Simulation summary

When monoclinic ZrTe₂S (P2₁/m, No. 11) is calculated with rVV10, the volume per atom is 26.7 A^3/atom.

When monoclinic ordered In₀.₂₅Ga₀.₇₅Sb₀.₇₅As₀.₂₅ (Pm, No. 6) is calculated with MACE-MPA-0+D3(BJ) (machine-learned potential), the volume per atom is 28.6 A^3/atom.

When TiNiSb (P4/nmm) is calculated with MS0, the volume per atom is 16.4 A^3/atom. Experiment gives TiNiSb (F-43m) a volume of 16.92 Å³/atom (diffraction).

When cubic NbCr₃C₄ (Pm-3m, No. 221) is calculated with SevenNet-0 (machine-learned potential), the volume per atom is 9.4 A^3/atom.